DFT results

Ba2HgO2I2 in C2/m, no. 12; HSEsol; cell volume per atom: 28.2 Å³ per atom
Ba3CoO5 in I4/mcm, no. 140; r2SCAN; cell volume per atom: 17.1 Å³ per atom
YCo in Pm-3m, no. 221; r2SCAN; cell volume per atom: 19.5 Å³ per atom
Ba4SnSb in I4mm; r2SCAN; cell volume per atom: 44.6 Å³ per atom
heazlewoodite-type nickel subselenide; r2SCAN; cell volume per atom: 14.8 Å³ per atom [experiment: volume 15.22 Å³/atom (diffraction)]
NbTe4Br in C2/c; HSE06; cell volume per atom: 33.0 Å³ per atom
Al2O3 in Pbcn; r2SCAN; cell volume per atom: 8.3 Å³ per atom [experiment: Al2O3 (R-3c): volume 8.48 Å³/atom (diffraction)]
rhodium tribromide in P63/mcm, no. 193; r²SCAN+U+rVV10; cell volume per atom: 27.4 Å³ per atom
La2Pt3Ge in R-3m, no. 166; r2SCAN; cell volume per atom: 20.0 Å³ per atom
Ag2MgSiS4 in Pc, no. 7; r²SCAN+rVV10; cell volume per atom: 21.4 Å³ per atom
neodymium oxyselenide in P-3m1, no. 164; r2SCAN; cell volume per atom: 19.6 Å³ per atom [experiment: volume 19.12 Å³/atom (diffraction)]
B2 TiRu in Pm-3m; r2SCAN; cell volume per atom: 14.4 Å³ per atom [experiment: volume 14.47 Å³/atom (diffraction)]